Calculated properties

We ran SCAN on orthorhombic AlLuO₃ and found that its volume per atom is 9.9 Å^3/atom.
We ran DFT-r2SCAN on KNb3O8 (Cmmm) and found that its volume per atom is 18.3 Å^3/atom. Experiment gives KNb3O8 (Cmcm) a volume of 14.91 Å³/atom (diffraction).